{"formula": "ordered Mg0.25Zn0.75O(11-20) slab", "sg": "P3m1", "case": "6.5 Å film", "xc": "HSE06@PBE", "calculated band gap [eV]": 3.56, "observed": "Mg0.25Zn0.75O (alloy, P63mc): band gap 3.83 eV (film, optical absorption)"}